Simulation summary

Within revTPSS, CoNi (#166) is found to have a net magnetization of 1.14 μ_B/atom. In experiments on CoNi (Fm-3m), the saturation moment per atom is 1.2 μB (extrapolated to 0 K and infinite field, magnetic induction). Within BLYP, Co3NiFe4 (#229) is found to have a net magnetization of 2.07 μ_B/atom. Within rev-vdW-DF2, FeCl2 (Fm-3m) (remark: not the ground state) is found to have a net magnetization of 1.33 μ_B/atom. In the lab, FeCl2 (R-3m) shows a saturation moment per atom of 1.467 μB (single crystal, in a saturating field, 4.2 K, saturation magnetisation above the metamagnetic transition). MnRh2Ge (Fm-3m) (on the lattice of MnCo2Ge) was studied in PBEsol, where its net magnetization equals 1.10 μ_B/atom. In experiments on unstrained MnRh2Ge (Fm-3m), the saturation moment per atom is 1.155 μB (saturation magnetisation). Fe2CoGa (#225) was studied in r2SCAN, where its net magnetization equals 1.74 μ_B/atom. Measurements on it find a saturation moment per atom of 1.27 μB (L2_1). Within LDA, CrMnCuGa (#99) (pressurized to 12 GPa) is found to have a net magnetization of 0.00 μ_B/atom. Within PBE, Mn2AlNbS6 (#146) (in the Cd2AlNbS6 lattice) is found to have a net magnetization of 1.00 μ_B/atom. Within PBE, PdNi (R-3m) (-1% uniaxial strain along [11-20]) is found to have a net magnetization of 0.50 μ_B/atom. SrCaNiF6 (#41) was studied in r2SCAN, where its net magnetization equals 0.22 μ_B/atom. Rb3Cr2F9 (#194) was studied in r2SCAN, where its net magnetization equals 0.00 μ_B/atom. SmLa (#123) was studied in PBEsol, where its net magnetization equals 3.21 μ_B/atom. Co2GeSi (#31) was studied in revPBE, where its net magnetization equals 0.14 μ_B/atom.